SrBi2O6 (P-31m) by SG4 -> computed band gap Eg 1.32 eV; vs expt.: optical gap = 2.0 eV (diffuse reflectance)
CaIrAg (Imma) by HSE -> computed band gap Eg 0.00 eV
cobalt phosphosulphide (Pmn2_1), +2% [100] uniaxial strain, lateral dimensions fixed by HSE -> computed band gap Eg 1.29 eV; vs expt.: unstrained CoPS (pyrite-type derivative, tetragonal): band gap = 0.4 eV (298 K)
Sc4Zn3Ga (R-3m) by HSE -> computed band gap Eg 0.00 eV
K2AgIrCl6 (P-3m1), +0.5% axial strain in the [1-100] direction by r²SCAN -> computed band gap Eg 2.18 eV
TiRhSn (P6_3/mmc) by r2SCAN+D3(BJ) -> computed band gap Eg 0.00 eV
Sr2AgO2Br (R-3m) by evGW0@r2SCAN -> computed band gap Eg 4.70 eV
AuN2Te (P-1) by DSH+SOC -> computed band gap Eg 1.49 eV
B1 magnesium telluride by HSE -> computed band gap Eg 1.04 eV; vs expt.: MgTe (F-43m): band gap = 3.6 eV
Hf2PtS4Se2 (P3m1) by TASK -> computed band gap Eg 1.07 eV
PtAu3 (Pmmm) by HISS -> computed band gap Eg 0.00 eV
MnCo4Ga3 (R-3m), biaxially strained by -3.6% in the (0001) plane, cell otherwise fixed by HISS -> computed band gap Eg 0.00 eV